Simulation summary

austenite (Fe), -1% [110] uniaxial strain
functional: MS-B86bl
average volume per atom: 12.1 Å³/atom
measured: unstrained Fe (Fm-3m): volume = 11.89 Å³/atom (diffraction)

tetragonal MgCdRh8Zn4Si2 (space group I4/mmm, no. 139)
functional: PBEsol
average volume per atom: 13.4 Å³/atom

Ta2Al3Ti2 (space group R-3m)
functional: r2SCAN+SOC
average volume per atom: 16.4 Å³/atom

tetragonal MnAl (space group P4/mmm, no. 123), -0.75% [001] uniaxial strain
functional: MACE-MPA-0 (machine-learned potential)
average volume per atom: 13.3 Å³/atom